Calculated properties

Crystal	Space group	Case	Method	Remark	Result	lab value
CdZn3Te4	P3m1	-2.4% biaxial strain in the (0001) plane	PBE0@PBE	-	computed band gap 2.5 eV	-
Mg5ZnO6	Amm2	-	HSE	-	computed smallest direct gap 4.683 eV	-
Sc5InN6	P2/m	-	GGA-PBE	doubtful	mean electronic relative permittivity 10.35; long-wavelength refractive index (mean over directions) 3.217	-
alpha-Si3N4	P31c	-	GGA-PBEsol	without LO-TO splitting	highest zone-center phonon frequency 1013 cm⁻¹	highest zone-centre phonon = 1034 cm⁻¹ (powder, Raman spectroscopy at room temperature)